Fe3Si (space group P4/mmm)
functional: SCAN+rVV10
density of electronic states g(E) within roughly 0.4 eV on either side of the Fermi level: 0.637 states/eV per atom
spin polarisation near the Fermi level: 39.65 %
largest atomic spin magnetic moment: 2.602 μ_B
experiment: Fe3Si (DO3 ordered, Fm-3m): ordered moment 1.35 μB (for Fe, polarized neutron diffraction)

CmCl3 (space group P63/m)
functional: BLYP+U
net magnetic moment μ: 1.75 μB/atom

Ta2Pd9Zn (space group P4/mmm), neutral Ta vacancy, 24-atom cell, from the pure elements
functional: r2SCAN+SOC
remark: doubtful: it includes the strain energy of another functional's geometry
defect formation enthalpy ΔHf: 2.84 eV

LiMnF4(010) slab (space group P21/c), film thickness 9.3 Å
functional: LDA+U
VBM depth below vacuum: 8.15 eV

SnSe3(100) slab (space group P21/m), film thickness 5.6 Å
functional: r²SCAN
VBM depth below vacuum: 5.05 eV

Ba2SnIn (space group Cm)
functional: PET-OMat-S (machine-learned potential)
atomic volume: 46.9 Å³/atom

Ag3Te (space group Pm-3m), gold dopant on a silver site (Au_Ag), 1 in every 24 substituted
functional: r²SCAN
lattice parameter along the a axis: 4.318 Å
mean dopant–neighbour distance over the 12 closest atoms: 3.042 Å
ΔV_atom/V_atom: 0.123 %

CaY2Se4 (space group Imma)
functional: PBEsol
min. optical phonon freq. at Γ (imag. as negative): 59.87 1/cm

Ta4Ir (space group I4/m)
functional: BEEF-vdW
density of electronic states g(E) within roughly 0.2 eV on either side of the Fermi level: 0.607 states/eV per atom

Pt4Au(110) slab (space group I4/m), film thickness 13.3 Å
functional: r2SCAN+SOC
work function φ: 5.29 eV

La2AgCu3As4 (space group C222), germanium dopant on an arsenic site (Ge_As) (site 2 of 3), 1 in every 12 substituted
functional: HSE06
density of electronic states g(E) within roughly 0.4 eV on either side of the Fermi level: 0.137 states/eV per atom

IrCoNi2Al4 (space group R-3m), ruthenium dopant on an iridium site (Ru_Ir), 1 in every 4 substituted
functional: r²SCAN
density of electronic states g(E) within roughly 0.4 eV on either side of the Fermi level: 0.317 states/eV per atom
spin polarisation near the Fermi level: -10.83 %
total spin magnetic moment of the cell: 8.055 μ_B
largest atomic spin magnetic moment: 1.262 μ_B

CrWN2 (space group R3m)
functional: MACE-MPA-0 (machine-learned potential)
remark: not the ground state
atomic volume: 9.2 Å³/atom

B2 PdAl (space group Pm-3m), Mo substituting for Pd, 1 in 16
functional: PBEsol
remark: doubtful
energy of substitution: 1.63 eV

Ba4Mg2RhCu (space group P-6m2), gold dopant on a copper site (Au_Cu), 1 in every 4 substituted
functional: HSE06
density of electronic states g(E) within roughly 0.4 eV on either side of the Fermi level: 0.699 states/eV per atom

NaCa2AgBr6 (space group R3), lutetium dopant on a calcium site (Lu_Ca) (site 1 of 2), 1 in every 6 substituted
functional: DD-PBE0
remark: doubtful: the run may have ended in a false, metastable or unconverged electronic or spin state
theoretical largest spacing between adjacent energy levels near the Fermi level: 3.809 eV
theoretical occupied-unoccupied gap: 0.000 eV
total spin magnetic moment of the cell: 0.500 μ_B
largest atomic spin magnetic moment: 0.170 μ_B

PoGa2Se4 (space group I4/m)
functional: LDA
formation energy: -0.44 eV per atom

L12 TiAl3 (space group Pm-3m)
functional: PBEsol+DMFT
largest long-lived d-shell local moment in the paramagnetic state: 0.189 μ_B
highest instantaneous on-site magnetic moment of the d electrons: 1.656 μ_B

YSc2S3(10-10) slab (space group P-3m1), film thickness 12.9 Å
functional: r²SCAN
average nearest-neighbor distance ⟨dNN⟩: 2.568 Å
height difference between the highest and lowest nuclei in the film: 11.91 Å
separation of the closest pair of atoms: 2.448 Å

Ti2NbNi3Cu3Al3 (space group Imm2)
functional: MACE-MPA-0 (machine-learned potential)
atomic volume: 13.4 Å³/atom

BiTeO4 (space group Cc), neutral Bi-on-Te antisite (6-fold site), 24-atom cell
functional: r²SCAN
average outward displacement of the defect's nearest neighbors: 0.160 Å
maximum atomic displacement in the host lattice: 0.245 Å

pyrochlore Eu2Sn2O7, neutral europium vacancy (V_Eu), 44 atoms per supercell
functional: PBEsol
density of electronic states g(E) within roughly 0.4 eV on either side of the Fermi level: 0.764 states/eV per atom
spin polarisation near the Fermi level: 90.40 %
total spin magnetic moment of the cell: 39 μ_B
largest atomic spin magnetic moment: 6.008 μ_B

BaAg3Sn(100) slab (space group I4mm), film thickness 9.9 Å
functional: r²SCAN
surface energy γ: 0.75 J/m2

YZr4N4 (space group I4/m), P substituting for N, 1 in 16
functional: HSE06
density of electronic states g(E) within roughly 0.4 eV on either side of the Fermi level: 0.278 states/eV per atom